DFT results

* monoclinic LiVO3: GW (G0W0@r2SCAN) calculated E_gap 5.47 eV [observed: band gap = 3.1 eV (powder, 295 K, diffuse reflectance)]
* pentlandite-type Co8RuS8: hybrid DFT (HSE06) calculated E_gap 0.27 eV
* RbPuTeBr2 [Cmcm, #63]: hybrid DFT (HSE06) calculated E_gap 1.19 eV
* AgSnVO5 [C2/c]: hybrid DFT (HSE06) calculated E_gap 2.80 eV